Computed values

At the DD-r2SCANH level, C6H10F6N2Si (P2/c) shows a calculated band gap of 7.8 eV.

According to HSE06 hybrid DFT, Ti4CoAl3 (Cm) (-0.5% biaxial strain in the (001) plane) has a calculated band gap of 0.0 eV.

At the HSE06 hybrid DFT level, SiTe2 (silicon ditelluride) (Pa-3) (+0.8% uniaxial strain along [111]) shows a calculated band gap of 0.0 eV.

According to DD-r2SCANH, C12H10Cl2HgN2O4 (P-1) has a calculated band gap of 5.0 eV.

According to GGA-PBEsol, Zr5Tl (Cmmm) (+0.8% biaxial strain in the (010) plane) has a calculated band gap of 0.0 eV.

As measured, unstrained LaSO (Cmce) has a band gap of 2.56 eV (powder, diffuse reflectance). At the GGA-PBEsol level, LaSO (Cmce) (+3.6% shear strain between [100] and [001]) shows a calculated band gap of 1.4 eV.

According to rVV10, C6N4 (tetracyanoethylene) (Pm-3m) has a calculated band gap of 3.2 eV.

According to GGA-PBEsol, BaVNiAs2 (I-4m2) (spins up-up-down) has a calculated band gap of 0.0 eV.

Experiment gives unstrained TaSe2 (phase not stated) a band gap of 0 eV (a metal, no gap). According to r2SCAN meta-GGA, 4H(b)-tantalum diselenide (+2.4% biaxial strain in the (10-10) plane) has a calculated band gap of 0.0 eV.

At the TPSSh level, CuMnO2 (P-1) shows a calculated band gap of 1.6 eV.

According to HSE06 hybrid DFT, ordered Hg0.75Zn0.25Te (Pmm2) has a calculated band gap of 0.4 eV.

According to HSE06+D3(BJ), TlOBr (Pmmn) has a calculated band gap of 1.7 eV.

At the DSH level, Sc6WO12 (R-3) (+2.4% biaxial strain in the (0001) plane, other dimensions held) shows a calculated band gap of 5.4 eV.

According to HSE06 hybrid DFT, FeIr4Al3 (P4/mmm) has a calculated band gap of 0.0 eV.

Experiment gives In2O3 (R-3c) a band gap of 3.0 eV (corundum type, approximate). According to HSE06 hybrid DFT, corundum-type indium(III) oxide has a calculated band gap of 2.8 eV.

At the HSE12 level, Ti5Pt3Ni2Ge5 (C2) shows a calculated band gap of 1.2 eV.

At the WC level, InTaO4 (indium tantalate) (P2_12_12) shows a calculated band gap of 2.8 eV.

According to HSE06 hybrid DFT, NbAlF3 (Pm-3m) (on the lattice of NbGaF3) has a calculated band gap of 0.0 eV.

According to GGA-PBEsol, La2CuSi2 (C2/m) has a calculated band gap of 0.0 eV.

In experiments on unstrained Rh (Fm-3m), the band gap is 0 eV (a metal, no gap). According to HISS, Rh (Fm-3m) (+1% biaxial strain in the (110) plane) has a calculated band gap of 0.0 eV.

According to HSE03, Ba3OsSb2O6 (P-3m1) has a calculated band gap of 0.0 eV.

According to B3LYP, Sn6SiO8 (F-43m) has a calculated band gap of 2.8 eV.

At the DFT-LDA level, CoAg3Cu2 (C2/m) (spins 120° spiral) shows a calculated band gap of 0.0 eV.

At the HSE06 hybrid DFT level, Cu2VAlO4 (P-3m1) shows a calculated band gap of 0.0 eV.